At the PBEsol level, lithium at the magnesium position (site 1 of 3) in trigonal ordered Mg0.5Zn0.5O [P3m1, No. 156] (1 in 9) shows a lattice constant a of 3.250 Å, a lattice constant c of 15.43 Å, a mean distance from the doped site to its 4 nearest neighbours of 1.984 Å and a change in volume per atom of -0.798 %.
According to r²SCAN, W2Ti2C3Si [P-3m1] has a formation energy of -0.49 eV/atom.
At the PBEsol+D3 level, a 2D sheet of trigonal GeSSe [P3m1, No. 156] (2 layers) (remark: doubtful) shows a work function of 5.54 eV.
According to LDA, arsenic at the tin position in hexagonal Au-Ag-Sn compound Au2AgSn [P-6m2, No. 187] (1 in 8) has a lattice constant a of 4.127 Å, a lattice constant c of 5.518 Å, a mean distance from the doped site to its 6 nearest neighbours of 2.643 Å and a change in volume per atom of -1.069 %.
At the r²SCAN level, orthorhombic TiGeSi [Fdd2, No. 43] shows a density of states within about 0.4 eV of the Fermi level of 0.332 states/eV per atom.
According to PBEsol, Sb substituting for S (3-fold site) in Mo4AlS8 [I-4m2] (1 in 16) (remark: doubtful: the smearing may have much effect on the result) has a net spin moment of the cell of 0.000 μB and a largest spin moment on one atom of 0.000 μB.
According to PBEsol, a sheet of Sn5GeS3Se3 (remark: doubtful) has an electron affinity of 3.43 eV.
According to PBEsol, the (100) facet of bridgmanite (MgSiO3) (9.9 Å film) has an ionization energy of 6.37 eV.
According to PBEsol, monoclinic GaScO3 (gallium scandium oxide) [Cm, No. 8] has a volume of 11.7 Å³/atom.
At the HSE06@PBE level, a 2D sheet of orthorhombic GaTeCl [Pnnm, No. 58] (2 layers) shows an ionization energy of 7.01 eV.
According to PBE, a sheet of Hf3S5Te (remark: doubtful) has an electron affinity of 4.93 eV.
At the r²SCAN level, coloradoite (HgTe) shows a shear modulus (Hill average) of 13.53 GPa, a Young's modulus (Hill average) of 36.50 GPa, an elastic constant C11 of 50.13 GPa, an elastic constant C12 of 35.04 GPa, an elastic constant C44 of 20.01 GPa and a Poisson's ratio (Hill average) of 0.348. In experiments on HgTe (F-43m), the shear modulus is 14.6 GPa (290 K, Hill average from single-crystal stiffnesses), the Young's modulus is 39.4 GPa (290 K, Hill average from single-crystal stiffnesses), the C11 is 53.6 GPa (cubic), the C12 is 38.1 GPa (zincblende, 290 K), the C44 is 20.4 GPa (single crystal, 290 K) and the Poisson's ratio is 0.344 (isotropic average of measured elastic constants).
According to PBEsol, a sheet of SnGeSb4Te8 has an ionization energy of 4.67 eV.
At the r2SCAN+D3(BJ) level, a neutral sulfur monovacancy (site 2 of 4) in orthorhombic NbMo3S8 (niobium molybdenum sulfide) [Pmm2, No. 25] (24-atom cell, from the pure elements) shows a formation energy of 3.51 eV.
At the PBEsol level, GeBi2Te4 [R3m] (remark: doubtful) shows a mean electron effective mass of 0.12 m_e.
At the MACE-MPA-0 (machine-learned potential) level, a neutral hydrogen interstitial in rhombohedral Bi3As5 (bismuth arsenide) [R3m, No. 160] (32-atom cell, Bi-rich) shows a formation energy of 0.62 eV.
According to PET-OMat-S+D3(BJ) (machine-learned potential), the (010) facet of orthorhombic ordered Sn0.5Ge0.5O2 [Cmmm, No. 65] (10.0 Å film) has a surface energy of 1.36 J/m2.
At the LDA level, the (0001) surface of LuOF [R-3m] (12.4 Å film) shows a surface energy of 1.30 J/m2.
According to CHGNet 0.3.0 (machine-learned potential), the (100) facet of tetragonal CoF2 (cobalt fluoride) [P42/mnm, No. 136] (6.9 Å film) has a surface energy of 0.40 J/m2.
According to SevenNet-0 (machine-learned potential), the (001) facet of anatase HfO2 [I41/amd, No. 141] (13.1 Å film) has a surface energy of 1.26 J/m2.
According to r2SCAN+rVV10, the (110) facet of cubic Ta-W-Mo compound TaWMo2 [Fm-3m, No. 225] (6.7 Å film) has a theoretical band gap of 0.00 eV.
According to PBEsol+U, selenium at the chlorine position in monoclinic H4MnO2Cl2 [C2/m, No. 12] (1 in 8) (remark: not the ground state) has a net spin moment of the cell of 19 μB and a largest spin moment on one atom of 4.662 μB.
According to PET-OMAD-S (machine-learned potential), rhombohedral SnZnSe2 (tin zinc selenide) [R3m, No. 160] (remark: doubtful: it includes the strain energy of another functional's geometry) has a formation energy of -0.39 eV/atom.
At the PBEsol level, the (001) facet of stishovite (SiO2) (4.0 Å film) (remark: doubtful: it includes the strain energy of another functional's geometry) shows a surface energy of 3.33 J/m2. Measurements on SiO2 (phase not stated) find a mean surface energy of 0.2577 J/m² (powder, filler surface in air, sum of dispersion and polar components, gravimetric wetting measurement).
At the WC level, the (100) facet of monoclinic Co-Ni-Al compound CoNiAl2 [P21, No. 4] (13.7 Å film) shows a density of states within about 0.2 eV of the Fermi level of 0.677 states/eV per atom.
At the r²SCAN level, a neutral tungsten monovacancy in cubic WO3 (tungsten oxide) [Pm-3m, No. 221] (32-atom cell, W-rich) (remark: doubtful: it includes the strain energy of another functional's geometry) shows a formation energy of 19.21 eV.
According to r²SCAN, delta′-LiAl3 [Pm-3m, No. 221] has a density of states within about 0.2 eV of the Fermi level of 0.292 states/eV per atom and a mean Fermi velocity of 12.55 10⁵ m/s.
According to PBEsol, the (101) surface of Sc2BiO4Br [P4/mmm] (7.2 Å film) has an ionization energy of 5.46 eV.
At the LDA level, the (010) facet of monoclinic GeSi4C [Cm, No. 8] (3.6 Å film) (remark: doubtful: it includes the strain energy of another functional's geometry) shows a surface energy of 1.13 J/m2.
At the r²SCAN level, the (110) surface of CdHgTe2 [Pmc21] (4.0 Å film) shows an ionization energy of 5.38 eV.
According to PBEsol, the (100) facet of orthorhombic HInO2 [Pmn21, No. 31] (8.2 Å film) has an electron affinity of 4.68 eV.
According to PBEsol, Mg2SSe [P3m1] has a theoretical smallest direct gap of 2.624 eV.